compound; symmetry; system; theory; remark; result; observed
C4H20Cl6Ir2O6; P-1; -; PET-OMat-S+D3(BJ) (machine-learned potential); -; volume 11.0 Å³ per atom; -
Sr2Rh2Pd; Immm; -; PET-OMat-S (machine-learned potential); -; "shear modulus (Hill average) 27.88 GPa; Young's modulus (Hill average) 74.02 GPa; Poisson's ratio (Hill average) 0.328; longitudinal speed of sound in a polycrystal 3.956 km/s; transverse speed of sound in a polycrystal 2.003 km/s; elastic Debye temperature 234.0 K"; -
In5Al3P4Sb4; #160; -; HSE; -; volume 28.0 Å³ per atom; -
SnAt2; #166; -; DD-r²SCANH; -; theoretical band gap 1.78 eV; -
Al6NP4As; #156; -; r²SCAN; -; theoretical band gap 0.67 eV; -
K5CuAs2; #166; -; r²SCAN; -; volume 30.8 Å³ per atom; K5CuAs2 (P63/mmc): volume 29.38 Å³/atom (diffraction)
In2Sc3GaN6; Pm; -; PET-OMAD-S (machine-learned potential); -; bulk modulus 188 GPa; -
ScRhIn5; #123; -; LDA; -; volume 20.5 Å³ per atom; -
Cr2Br7Cl; #8; with the lattice vectors of Mo2Br7Cl; r²SCAN; -; magnetic moment 0.40 μB per atom; -
TaRu2RhAl2; #99; -; GGA-PBEsol; -; density of states within about 0.2 eV of the Fermi level 0.484 states/eV per atom; -
Pb2MnO3; P-3m1; -; HSE; doubtful: the result may owe much to the strain of another method's geometry; theoretical band gap 0.00 eV; -
LaY3Co2In2; #8; -; r²SCAN; -; density of states within about 0.2 eV of the Fermi level 0.625 states/eV per atom; -